Calculated properties

PBEsol gives Sc2CuSn [P4/mmm] (remark: without LO-TO splitting) a highest Γ-point phonon frequency of 242 cm-1.

PBEsol gives Ba2SrCl6 [P-62m] (remark: without LO-TO splitting) a highest Γ-point phonon frequency of 228 cm-1.

r2SCAN predicts that LaTeF [R-3m] (remark: without LO-TO splitting) has a highest Γ-point phonon frequency of 354 cm-1.

r2SCAN predicts that InAl2P3 [P3m1] (at 2 GPa) (remark: without LO-TO splitting) has a highest Γ-point phonon frequency of 458 cm-1.

r2SCAN gives ScAlN2 [R3m] (at 12 GPa) (remark: without LO-TO splitting) a highest Γ-point phonon frequency of 766 cm-1.

PBEsol predicts that InAu2Sb [R-3m] (+2.4% uniaxial strain along [1-100]) (remark: without LO-TO splitting) has a highest Γ-point phonon frequency of 133 cm-1.

PBEsol gives NaHf2N3 [P-3m1] (-0.5% biaxial strain in the (0001) plane) (remark: without LO-TO splitting) a highest Γ-point phonon frequency of 640 cm-1.

PBEsol predicts that HgInAsSe [R3m] (remark: without LO-TO splitting) has a highest Γ-point phonon frequency of 215 cm-1.

PBEsol gives W2NbIr [Ama2] (remark: without LO-TO splitting) a highest Γ-point phonon frequency of 310 cm-1.

PBEsol gives MoCo [Pmma] (remark: without LO-TO splitting) a highest Γ-point phonon frequency of 264 cm-1.

PET-OMAD-S (machine-learned potential) predicts that L12 TaRh3 (+1.2% uniaxial strain along [001]) (remark: without LO-TO splitting) has a highest Γ-point phonon frequency of 223 cm-1.

HSE06 predicts that HfAuZn2 [F-43m] (remark: without LO-TO splitting) has a highest Γ-point phonon frequency of 164 cm-1.

r2SCAN gives YZrTaO6 [P42nm] (remark: without LO-TO splitting) a highest Γ-point phonon frequency of 821 cm-1.

PBE0 gives cubic manganese hexafluorozirconate (+1% biaxial strain in the (001) plane) (remark: without LO-TO splitting) a highest Γ-point phonon frequency of 632 cm-1.

PBEsol predicts that ScCu4Ga [F-43m] (remark: without LO-TO splitting) has a highest Γ-point phonon frequency of 350 cm-1.

r2SCAN gives Cs2MgI2Cl2 [I4/mmm] (-0.75% uniaxial strain along [100]) (remark: without LO-TO splitting) a highest Γ-point phonon frequency of 218 cm-1.

GAM gives SrZnPt2Sn [I-4m2] (remark: without LO-TO splitting) a highest Γ-point phonon frequency of 145 cm-1.

SevenNet-l3i5 (machine-learned potential) predicts that Ca4PbO5 [I4/m] (remark: without LO-TO splitting) has a highest Γ-point phonon frequency of 406 cm-1.

In experiments on Mg2SiO4 (Fd-3m), the highest zone-centre phonon is 834 cm⁻¹ (Raman). PBEsol predicts that magnesium orthosilicate [P-3m1] (remark: without LO-TO splitting) has a highest Γ-point phonon frequency of 962 cm-1.

HSE06 predicts that CdRu2Al3 [P4/mmm] (remark: without LO-TO splitting) has a highest Γ-point phonon frequency of 429 cm-1.

HSE06 predicts that Al4PAsSb2 [Pmm2] (remark: without LO-TO splitting) has a highest Γ-point phonon frequency of 405 cm-1.

PBEsol gives titanium monoboride [Cmcm] (remark: without LO-TO splitting) a highest Γ-point phonon frequency of 762 cm-1.

r2SCAN predicts that AgGa3As2Se2 [P-4m2] (-1.2% biaxial strain in the (110) plane) (remark: without LO-TO splitting) has a highest Γ-point phonon frequency of 279 cm-1.

MACE-MPA-0 (machine-learned potential) predicts that NaGaGeO4 [I-4] (remark: without LO-TO splitting) has a highest Γ-point phonon frequency of 784 cm-1.